1. Nb$_{5}$V$_{2}$ in C2/m: DFT-PBEsol bulk modulus 182 GPa
2. ordered Sn$_{0.5}$Ge$_{0.25}$Si$_{0.25}$ in P3m1, neutral germanium self-interstitial, supercell of 32 atoms: DFT (LDA) largest shift of a host atom 0.134 Å
3. Ga$_{5}$AlPN$_{2}$As$_{3}$ in Pm: DFT-PBEsol bulk modulus 91 GPa
4. AuAg(11$\bar{2}$0) surface in R$\bar{3}$m, thickness t = 4.4 Å: DFT-PBE mean distance to the nearest neighbour 2.873 Å, distance between the film's outermost nuclei 2.866 Å, shortest distance between two atoms 2.846 Å
5. ordered SnSe$_{0.5}$S$_{0.5}$Te, two-dimensional crystal: RPBE+D3 (remark: doubtful: it includes the strain energy of another functional's geometry) formation energy -0.17 eV per atom
6. ordered Ge$_{0.4375}$Si$_{0.5625}$ in P3m1: DFT-PBE calculated gap between filled and empty levels 0.091 eV, calculated widest gap near the Fermi level 0.229 eV
7. chalcopyrite CuInSe2 in I-42d, (110) surface, 6.2 Å film: DFT-PBE mean distance to the nearest neighbour 2.436 Å, distance between the film's outermost nuclei 4.577 Å, shortest distance between two atoms 2.358 Å
8. CdBe$_{4}$SSe$_{4}$ in Imm2, neutral selenium vacancy (3-fold site), supercell of 30 atoms: PBE+D3(BJ) calculated widest gap near the Fermi level 2.290 eV, calculated gap between filled and empty levels 2.290 eV
9. cuprite (dicopper oxide): MACE-MPA-0 (machine-learned potential) volume 13.2 Å³ per atom; vs experiment: volume 12.96 Å³/atom (diffraction)
10. LaPd$_{2}$Sb$_{2}$(100) surface in P4/nmm, thickness t = 4.6 Å: DFT-PBEsol work function 4.31 eV
11. Hf3CN2 in P6322: DFT-PBEsol (remark: without LO-TO splitting) highest zone-center phonon 721 cm⁻¹
12. PdCo$_{6}$AgIn$_{4}$ in Pmm2: DFT (LDA) (remark: doubtful: it includes the strain energy of another functional's geometry) formation energy 0.30 eV per atom